## hcp Co (space group P63/mmc)
GGA-PBEsol results
cell volume per atom: 10.3 Å3/atom
experiment: volume = 11.08 Å³/atom (diffraction)

## Ag5CuSn2 (space group Immm, No. 71)
GGA-PBE results
cell volume per atom: 20.1 Å3/atom

## SnSi5C3Ge3 (space group P3m1, No. 156)
GGA-PBEsol results
cell volume per atom: 16.4 Å3/atom

## Li2TaPO6 (space group P4/m, No. 83)
GGA-PBE results
cell volume per atom: 9.7 Å3/atom